Computed values

* SrCoOS (Pmmm): revPBE (remark: doubtful) spin polarization P close to the Fermi level -80.14 %, largest single-site spin moment (m_max) 1.870 μB
* Bi2RuFeO6 (R3), +2% (0001) biaxial strain: r2SCAN meta-GGA spin polarization P close to the Fermi level 2.24 %, largest single-site spin moment (m_max) 3.929 μB
* BiVS4 (P2/m), +1.5% axial strain along [010] at fixed cross-section: PBE+D3(BJ) (remark: doubtful) spin polarization P close to the Fermi level 39.13 %
* CoHfF6 (Fm-3m): r2SCAN meta-GGA spin polarization P close to the Fermi level -100 %, largest single-site spin moment (m_max) 2.635 μB
* NaLiMn2S4 (Pmm2): DFT (PBE) (remark: not the ground state; doubtful) spin polarization P close to the Fermi level 63.72 %
* VGe3 (Pm-3n), +1.5% axial strain along [111] at fixed cross-section: DFT (PBE) (remark: doubtful) spin polarization P close to the Fermi level -32.59 %
* BaSnRu2O6 (P4/mmm): DFT (PBE) spin polarization P close to the Fermi level -9.50 %, largest single-site spin moment (m_max) 1.032 μB
* Lu2MoN2O2 (P-6m2): SCAN (remark: doubtful) spin polarization P close to the Fermi level -41.14 %
* ScFeO3 (P4mm): DFT (PBEsol) (remark: not the ground state) spin polarization P close to the Fermi level -18.90 %, largest single-site spin moment (m_max) 3.770 μB [experimental value: ScFeO3 (R3c): ordered moment = 3.71 μB (for Fe, roughly, at 5 K)]
* Sr2TiRuO6 (P4/mmm), +2.4% (001) biaxial strain: r2SCAN meta-GGA (remark: doubtful) spin polarization P close to the Fermi level -90.08 %, largest single-site spin moment (m_max) 1.435 μB
* ErNbO4 (I-4m2), +3% (001) biaxial strain: DFT (PBEsol) spin polarization P close to the Fermi level -100 %, largest single-site spin moment (m_max) 2.854 μB, average in-plane stress (σxx + σyy)/2 (tensile > 0) 7.631 GPa
* NaVO2 (R-3m): DFT (PBEsol) (remark: not the ground state; doubtful: the average over energy may be far from the value at the Fermi level itself, and can even change the other way) spin polarization P close to the Fermi level 93.40 %
* InGa2TiSb4 (Pmm2), same cell size and shape as InGa2AlSb4: DFT (PBEsol) spin polarization P close to the Fermi level 85.72 %, largest single-site spin moment (m_max) 0.716 μB
* CsCoCl3 (P63/mmc), pressurized to 1 GPa: DFT (PBE) spin polarization P close to the Fermi level -99.62 %, largest single-site spin moment (m_max) 2.470 μB [experimental value: CsCoCl3 (P63/mmc) at ambient pressure: ordered moment = 3.11 μB (single crystal, for Co, neutron diffraction)]
* magnetite (Fe3O4): RPBE (remark: doubtful: the average over energy may be far from the value at the Fermi level itself, and can even change the other way) spin polarization P close to the Fermi level -77.62 %
* Fe3C (Pnma), -1.5% (100) biaxial strain: DFT (PBEsol) spin polarization P close to the Fermi level -7.54 %, largest single-site spin moment (m_max) 1.785 μB